Task: estimate the PBEsol result for tetragonal CoCu2NiRu2Ti6 (I4mm, tetragonal).
Answer: bulk modulus 183 GPa

Q: What does PBEsol give for tetragonal iron dioxide (P42nm, tetragonal)?
A: The V/N is 9 A^3/atom.
In the lab, FeO2 (P1) shows a volume of 14.21 Å³/atom (diffraction).

Task: estimate the r²SCAN result for Ca2HfVN4 (P2/m) (on the lattice of Ca2HfTaN4).
Answer: net magnetic moment μ 0.1 μB/atom

Q: What does r²SCAN+D3(BJ)-ATM give for orthorhombic CaCs2STe (Ima2, orthorhombic) (remark: doubtful: the cell and its end members may not have kept one structure)?
A: The energy of mixing ΔE_mix (reference states: Cs2CaTe2 and Cs2CaS2, both in space group Ibam) is 10.24 meV/atom.

Task: estimate the HSE12 result for MgLi2SiSSe3 (Cm).
Answer: calculated band gap Eg 3.8 eV

Q: What does PBEsol give for TiAl3-type Ga3Nb (uniaxially strained by +1.6% along [001]) (remark: doubtful)?
A: The direction-averaged Drude plasma frequency is 2.308 eV and the unscreened plasma frequency along c is 2.460 eV.

Task: estimate the HSE06 result for monoclinic As2O8SrZr (C2/m, monoclinic) (under 12 GPa).
Answer: calculated band gap Eg 5.6 eV

Task: estimate the PET-OMat-S (machine-learned potential) result for orthorhombic Co5Cr (Cmmm, orthorhombic) (remark: without LO-TO splitting).
Answer: highest optical phonon frequency at Γ 239 1/cm

Q: What does r²SCAN give for orthorhombic B4GaTi3 (Pmmm, orthorhombic)?
A: The electrical resistivity at 300 K is 27 μΩ·cm.

Task: estimate the r²SCAN+D4 result for rhombohedral Al5In2P7 (R3m, rhombohedral).
Answer: V/N 22 A^3/atom

Q: What does MACE-MPA-0 (machine-learned potential) give for hexagonal N3TiVW (P-6, hexagonal)?
A: The V/N is 9 A^3/atom.

Q: What does MACE-MPA-0 (machine-learned potential) give for tetragonal AgBrK2O (P4/mmm, tetragonal)?
A: The GH is 14.44 GPa, the Young's modulus (Voigt–Reuss–Hill average) is 36.17 GPa, the C11 is 32.51 GPa, the C12 is 11.09 GPa, the C13 is 13.21 GPa and the C33 is 108.6 GPa.

Task: estimate the AM05 result for orthorhombic GeV5 (Cmmm, orthorhombic).
Answer: V/N 13 A^3/atom

Task: estimate the vdW-DF-cx result for orthorhombic AlNb5 (Cmmm, orthorhombic).
Answer: calculated band gap Eg 0.0 eV

Q: What does r²SCAN give for trigonal indium(I) selenide (P-3m1, trigonal)?
A: The unit-cell parameter a is 4.135 Å, the cell length c is 5.550 Å, the crystallographic density Dx is 6.234 g/cc, the average distance from each atom to its closest neighbor is 2.946 Å, the minimum first-shell coordination distance d_min of In is 2.946 Å and the distance from indium to the furthest atom in its first coordination sphere is 3.180 Å.
Experimentally, In2Se (phase not stated) has a density of 6.17 g/cm³.

Task: estimate the PBEsol result for orthorhombic N2OScTa (Fmm2, orthorhombic).
Answer: lowest ω_opt(Γ) (< 0 if imaginary) 108.6 1/cm, one-third of the trace of the high-frequency dielectric tensor 8.222 and long-wavelength refractive index n∞ averaged over polarisation directions 2.868